DFT results

Crystal	Symmetry	System	measured	Theory	Remark	Result
indium gallium nitride (InGa2N3)	C222	-	-	PBEsol	without LO-TO splitting	highest Γ-point phonon frequency 646 1/cm
rock-salt TmAs	Fm-3m	-	volume 23.28 Å³/atom (diffraction)	PET-OMat-S (machine-learned potential)	-	V/N 23.7 Å3/atom
indium beryllium nitride (InBeN)	P21/c	-	-	PBE+D4	-	average DOS within approximately ±0.4 eV of the Fermi level 0.090 states/eV per atom
tantalum tungsten molybdenum nitride (TaWMoN3)	R3	under biaxial strain of +0.75% in the (0001) plane	-	r2SCAN	-	V/N 10.4 Å3/atom
Co2OTe	P3m1	-	-	r2SCAN	-	average DOS within approximately ±0.2 eV of the Fermi level 0.350 states/eV per atom; average Fermi velocity 2.944 10⁵ m/s; near-EF spin polarization 53.17 %; largest single-site spin moment (m_max) 2.395 μB
CuAu-ordered In0.5Ga0.5P	-	-	-	PBEsol	-	V/N 22.9 Å3/atom
rock-salt LaSe	-	under an applied pressure of 3 GPa	LaSe (Fm-3m) at ambient pressure: volume 27.60 Å³/atom (diffraction)	rev-vdW-DF2	-	V/N 27.4 Å3/atom
ilmenite-type LiNbO3	R-3	-	-	PBE	-	total energy with respect to the R-3c structure -11.01 meV per atom
NiZnO2	Cm	-	-	PBEsol	not the ground state	mass density 5.732 g/cc; mean nearest-neighbour distance 1.927 angstrom; unit-cell parameter a 5.501 angstrom; lattice constant b 3.221 angstrom; c 5.410 angstrom; conventional unit-cell parameter β 109.4 deg
Ge3SnTi2O9	P4/mmm	-	-	PBE	-	theoretical smallest valence-to-conduction band gap at the same k-point 2.104 eV
Mn3Fe3Sn2	P-6m2	-3% biaxial strain in the (0001) plane	-	PBE	-	theoretical VBM–CBM gap 0.00 eV
Al3Ti2N3O4	I-4m2	-	-	SevenNet-l3i5 (machine-learned potential)	-	V/N 11.1 Å3/atom